compound & space group & measured & method & remark & result \\
\hline
rock salt hafnium carbide & Fm3̄m & a = 4.639 Å (NaCl type) & PBEsol & - & unit-cell edge length a 4.607 Å \\
Tl₂BiP₂S₇ & C2/c & - & LAK & - & unit-cell edge length a 23.607 Å; b lattice parameter 6.873 Å; cell length c 19.168 Å; unit cell parameter beta 120.57 deg \\
sulvanite copper niobium sulfide & P4̄3m & a = 5.501 Å (powder XRD) & BLYP & - & unit-cell edge length a 5.693 Å \\
orthorhombic barium iodide & Pnma & a = 8.922, b = 5.304, c = 10.695 Å (diffraction, on the paper's own axes) & revPBE & - & unit-cell edge length a 9.072 Å; b lattice parameter 5.622 Å; cell length c 11.265 Å \\
L12 CrPt₃ & Pm3̄m & a = 3.874 Å (quoted Cr-Cr distance along the cube edge) & HSE06 & - & unit-cell edge length a 3.907 Å \\
CdI2-type cobalt(II) bromide & - & a = 3.69 Å & r2SCAN+D4 & - & unit-cell edge length a 3.729 Å; cell length c 6.138 Å \\
L12 LuPt₃ & Pm3̄m & a = 4.027 Å (X-ray powder diffraction) & SCAN & - & unit-cell edge length a 4.018 Å \\
palladium thiophosphate & P3̄m1 & a = 6.836, c = 7.239 Å (diffraction) & PBE+D3 & - & unit-cell edge length a 6.805 Å; cell length c 7.261 Å \\
B1 cesium hydride & - & a = 6.39 Å (powder, 300 K) & BEEF-vdW & - & unit-cell edge length a 6.523 Å \\
orthorhombic lanthanum scandate & - & a = 5.794, b = 8.095, c = 5.678 Å (295 K, on the paper's own axes) & vdW-DF3-opt2 & - & unit-cell edge length a 5.786 Å; b lattice parameter 8.071 Å; cell length c 5.665 Å \\
Pb₄(BO₃)₂(SO₄) & P2₁/c & - & BLYP & it relaxed far from the starting structure & unit-cell edge length a 7.165 Å; b lattice parameter 16.559 Å; cell length c 9.974 Å; unit cell parameter beta 109.39 deg \\
mercury indium selenide & I4̄ & a = 5.764, c = 11.8 Å (defect chalcopyrite, 298 K) & r2SCAN+D3 & - & unit-cell edge length a 5.886 Å; cell length c 11.581 Å \\
Lu₅Sn₃ & P6₃/mcm & - & LDA & - & unit-cell edge length a 8.546 Å; cell length c 6.188 Å \\
rutile-type chromium dioxide & - & a = 4.41, c = 2.91 Å (tetragonal) & r2SCANh & - & unit-cell edge length a 4.382 Å; cell length c 2.916 Å \\
Ta₅Ge₃ & I4/mcm & a = 6.599, c = 12.01 Å (α) & r2SCAN+rVV10 & - & unit-cell edge length a 6.611 Å; cell length c 11.988 Å \\
CaC2-type cerium dicarbide & - & a = 3.878, c = 6.473 Å (tetragonal) & MS2 & - & unit-cell edge length a 3.792 Å; cell length c 6.379 Å \\